Calculated properties

1. β-BiPd: r²SCAN a-axis length 8.817 Å, unit-cell parameter b 7.313 Å, c 10.68 Å, calculated density 12.16 g/cm³, average nearest-neighbor distance 2.875 Å, shortest Pd–X distance (X any atom) 2.866 Å; vs experiment: a = 8.707, b = 7.203, c = 10.662 Å (diffraction, on the paper's own axes); BiPd (sobolevskite, P63/mmc): density = 11.88 g/cm³ (X-ray density)